K2SrTh2Mo6O24 (P-1): theory against experiment

Volume
- lab: 14.57 Å³/atom (293 K, diffraction)
- calculated, r²SCAN: 14.28 Å³/atom
- calculated, HSE06: 14.28 Å³/atom